- B20 NiSi (001) surface [P2<sub>1</sub>3], 11.2 Å thick film: LDA (remark: doubtful: it includes the strain energy of another functional's geometry) surface formation energy 1.33 J/m²
- WMoS<sub>2</sub>Se<sub>2</sub> [Pm], sheet, number of layers: 1: optB88-vdW electron affinity (EA) 4.05 eV
- YIn<sub>3</sub>N<sub>4</sub> [Pm-3m], O-for-N substitution (O<sub>N</sub>) (next to 4 In and 2 Y), substituted fraction x = 1/16: PBE ΔE<sub>sub</sub> -3.31 eV
- InGaO<sub>2</sub> [R3m], sheet, number of layers: 1: PBE+D3(BJ) average nearest-neighbour interatomic distance 2.044 Å, thickness between the outermost atoms 4.244 Å, unit-cell parameter a 3.261 Å
- HfTiO<sub>4</sub> (100) surface [C2/m], 10.1 Å thick film: PBEsol average nearest-neighbour interatomic distance 1.938 Å, vertical distance between the film's topmost and bottommost nuclei 8.440 Å, smallest interatomic separation 1.875 Å
- hcp Cd (0001) surface, 13.2 Å thick film: PBE surface formation energy 0.24 J/m² [experiment: Cd (phase not stated): mean surface energy 0.67 J/m² (573 K)]
- InGa [Pm-3m]: r2SCAN near-Fermi-level density of states (DOS, window half-width ≈ 0.2 eV) 0.398 states/eV per atom, average Fermi velocity 14.97 10⁵ m/s
- Ti<sub>2</sub>HfCN<sub>2</sub> [I4/mmm], neutral Ti vacancy (V<sub>Ti</sub>), 30-atom host supercell, chemical potentials taken from the elemental phases: PET-OMat-S (machine-learned potential) energy of formation 3.82 eV
- Ge<sub>3</sub>Si<sub>3</sub>P<sub>4</sub>As<sub>2</sub> [Cm], sheet, 2-layer slab: PBE+D3(BJ) cleaving energy 0.45 J/m²
- Ag3AsS4 [P-43m], Si substituting for As, 1 in 4: PBE (remark: doubtful) near-Fermi-level density of states (DOS, window half-width ≈ 0.4 eV) 0.234 states/eV per atom
- InGaS2 [R3m], sheet, 4 layers: HSE06@PBE calculated bandgap energy 1.56 eV
- YNbO<sub>4</sub> [P2/c]: SevenNet-0+D3(BJ) (machine-learned potential) volume per atom 12.4 A^3/atom [experiment: YNbO4 (C2/c): volume 12.36 Å³/atom (diffraction)]
- CdCl<sub>2</sub> [R-3m], sheet, number of layers: 1: PBE+D3(BJ) calculated bandgap energy 3.97 eV [experiment: bulk CdCl2 (R-3m): band gap 6.4 eV (single crystal, near-normal-incidence reflectance)]
- TaWMo2 [Fm-3m], neutral Mo-on-Ta antisite, 32-atom cell: PBEsol average outward movement of the atoms coordinating the defect site -0.020 Å, largest displacement of a host atom 0.020 Å
- hcp Ni [P63/mmc]: RPBE near-Fermi-level density of states (DOS, window half-width ≈ 0.4 eV) 1.635 states/eV per atom, spin polarization near the Fermi level -72.26 %, largest on-site spin moment 0.625 μ_B [experiment: Ni (fcc, Fm-3m): ordered moment 0.6 μB (for Ni, 0 K, neutron diffraction)]
- CdZnO<sub>2</sub> (11-20) surface [P3m1], 5.2 Å thick film: PBE ionisation energy 5.80 eV
- TiSn3Se8 [P2/m]: PET-OMat-S (machine-learned potential) (remark: doubtful: it includes the strain energy of another functional's geometry) enthalpy of formation -0.47 eV per atom
- MgZnO2 [R3m], (11-20) surface, 9.8 Å film: PBE electron affinity (EA) 3.67 eV
- Cs<sub>2</sub>AuCuO<sub>2</sub> (010) surface [C2/m], 11.6 Å thick film: PBEsol+U ionisation energy 2.35 eV
- CaTi<sub>2</sub>O<sub>5</sub> (010) surface [Pmmn], 17.6 Å thick film: HSEsol electron affinity (EA) 3.39 eV
- TiTa<sub>2</sub>NbC<sub>4</sub> [Cmmm]: r2SCAN near-Fermi-level density of states (DOS, window half-width ≈ 0.4 eV) 0.309 states/eV per atom
- Ta<sub>3</sub>Nb<sub>2</sub>VN<sub>6</sub> [P31m]: PBE ρ 10.60 g/cm^3, average nearest-neighbour interatomic distance 2.050 Å, unit-cell parameter a 5.187 Å, unit-cell edge length c 5.807 Å, mean nearest-neighbour (NN) distance of niobium for a coordination number of 3 2.179 Å, mean nearest-neighbour (NN) distance of vanadium for a coordination number of 3 1.955 Å
- Li<sub>2</sub>MgSnGe<sub>2</sub> (11-20) surface [R3m], 6.8 Å thick film: PBE surface formation energy 0.57 J/m²
- GeAsSe, sheet: r2SCAN ionisation energy 5.93 eV
- MgZn<sub>3</sub>O<sub>4</sub> [P3m1], Cd-for-Mg substitution (Cd<sub>Mg</sub>), substituted fraction x = 1/4: PBEsol ΔE<sub>sub</sub> 3.62 eV
- NbIrGe [Pnma]: PBE near-Fermi-level density of states (DOS, window half-width ≈ 0.4 eV) 0.486 states/eV per atom
- AlN, neutral N vacancy (V<sub>N</sub>), Al-rich environment, 36 atoms per supercell: PBE energy of formation 3.10 eV
- Nb3Bi [Pm-3n]: PW91 near-Fermi-level density of states (DOS, window half-width ≈ 0.4 eV) 0.606 states/eV per atom
- TiNbO<sub>4</sub> [Cm]: r2SCAN mean nearest-neighbour (NN) distance of niobium for a coordination number of 5 1.995 Å
- GaAl<sub>6</sub>As<sub>7</sub> [Cm], neutral Ga-on-Al antisite defect (Ga<sub>Al</sub>) (site 2 of 6), cell size N<sub>atoms</sub> = 42: PBE average outward movement of the atoms coordinating the defect site 0.009 Å, largest displacement of a host atom 0.009 Å
- Sb<sub>3</sub>In<sub>2</sub> (10-11) surface [P-3m1], 7.1 Å thick film: PBE vacuum work function 4.05 eV
- YSc3InN5 [I4mm], (110) surface, 9.2 Å film: r2SCAN calculated bandgap energy 1.09 eV